Simulation summary

Crystal & Space group & Case & Functional & Remark & Result & experimental value \\
\hline
Mo$_4$Nb & I4/m & Nb-site Hf ($\mathrm{Hf_{Nb}}$), 1 out of 5 & PBEsol & - & substitution energy 0.0 eV & - \\
Ga2NAs & R3m & - & LAK & doubtful & electronic DOS in a window of about ±0.4 eV centered on the Fermi energy 0.082 states/eV per atom & - \\
GaMo$_2$TiC$_2$ & P6$_3$/mmc & neutral Ga-on-C antisite defect ($\mathrm{Ga_{C}}$), 48-atom supercell & r2SCAN & - & electronic DOS in a window of about ±0.4 eV centered on the Fermi energy 0.399 states/eV per atom & - \\
(11$\bar{2}$0) ordered In$_{0.75}$Ga$_{0.25}$As$_{0.25}$Sb$_{0.75}$ surface & R3m & 4.5-Å-thick slab & HSE06 & - & calculated bandgap energy 1.7 eV & - \\
ordered Hf$_{0.25}$Ti$_{0.75}$MoC$_2$ & P$\bar{1}$ & C-site Si ($\mathrm{Si_{C}}$) (site 2 of 3), 1 out of 24 & TM & - & electronic DOS in a window of about ±0.4 eV centered on the Fermi energy 0.316 states/eV per atom & - \\
Ti$_3$La$_4$O$_{12}$ & R$\bar{3}$ & La-site Sn ($\mathrm{Sn_{La}}$) (6-fold site), 1 out of 8 & HSE06 & - & calculated largest energy gap near the Fermi level 2.187 eV; calculated occupied-unoccupied gap 1.244 eV; total spin moment per cell 1 μB; maximum local spin moment 0.247 μB & undoped Ti3La4O12 (R-3): band gap 3.9 eV (powder, diffuse reflectance) \\
ordered Sn$_{0.5}$Ge$_{0.5}$Te & C2 & neutral Sn vacancy ($\mathrm{V_{Sn}}$) (site 1 of 3), 36-atom cell, μ$_i$ = μ$_i$(pure element) & r2SCAN & doubtful & ΔE$_f$ 0.6 eV & - \\
Ti2MoWGe4Si4 & C222 & - & BLYP & doubtful: it includes the strain energy of another functional's geometry & ΔH$_f$ 0.1 eV/atom & - \\
(110) CsIF surface & I4/mmm & 9.3-Å-thick slab & PBEsol+D3 & - & calculated minimum direct energy gap 2.002 eV & - \\
BaTeS3 & Pnma & (001) surface, 5.5 Å film & HSE06 & - & calculated minimum direct energy gap 3.163 eV & - \\
(100) CoI$_2$O$_6$ surface & P2$_1$ & 10.8-Å-thick slab & PBEsol & - & maximum local spin moment 2.468 μB & - \\
Ta$_2$O$_5$ (tantalum(V) oxide) & Pmmn & - & DD-r²SCANH & - & calculated largest energy gap near the Fermi level 4.607 eV; calculated occupied-unoccupied gap 4.607 eV & Ta2O5 (Amm2): band gap 4.0 eV (powder, diffuse reflectance) \\
WTaSi$_4$ & P4/mmm & - & r²SCAN+SOC & - & V/N 14 Å3/atom & - \\
Ba2ZnSn & P21/m & (010) surface, 7.2 Å film & PBEsol & - & CBM depth below vacuum 1.8 eV & - \\
CoCa$_2$C & I$\bar{4}$2d & Ca-site Ba ($\mathrm{Ba_{Ca}}$), 1 out of 12 & r²SCAN+SOC & doubtful: it includes the strain energy of another functional's geometry & substitution energy 0.5 eV & - \\
KInSbH & R3m & (11-20) surface, 11.3 Å film & HISS & - & calculated bandgap energy 1.9 eV & - \\
HfPt4In & P21/m & - & r2SCAN & - & a-axis length 3.990 Å; unit-cell edge length b 5.591 Å; lattice parameter c 9.674 Å & - \\
InBPAs & Pmm2 & neutral In-on-P antisite defect ($\mathrm{In_{P}}$), 32-atom supercell & r2SCAN & - & displacement d$_{max}$ of the most displaced host atom 0.347 Å & - \\
(001) Zn$_4$Ag surface & C2/m & 11.0-Å-thick slab & PBEsol & - & γ$_{surf}$ 1.0 J/m² & - \\
(100) GaB$_2$As$_2$Sb surface & Imm2 & 7.1-Å-thick slab & r2SCAN & - & valence band maximum below the vacuum level 4.8 eV & - \\
(11$\bar{2}$0) O3-sodium cobalt oxide surface & - & 7.2-Å-thick slab & r2SCAN & doubtful: the run may have ended in a false, metastable or unconverged electronic or spin state & average nearest-neighbor distance 1.993 Å; film thickness t from the outermost nuclear positions 6.512 Å; closest atom–atom distance 1.788 Å & - \\
Nb$_5$Te$_4$ & I4/m & Nb-site Ga ($\mathrm{Ga_{Nb}}$) (12-fold site), 1 out of 25 & LDA & - & electronic DOS in a window of about ±0.4 eV centered on the Fermi energy 0.495 states/eV per atom & - \\
Co$_3$FeSr$_4$N$_8$ & Cm & - & optPBE-vdW & - & V/N 14 Å3/atom & - \\
(010) Bi$_3$PS$_3$ surface & P2$_1$/m & 4.1-Å-thick slab & PBEsol+D3(BJ) & doubtful: it includes the strain energy of another functional's geometry & γ$_{surf}$ 0.6 J/m² & - \\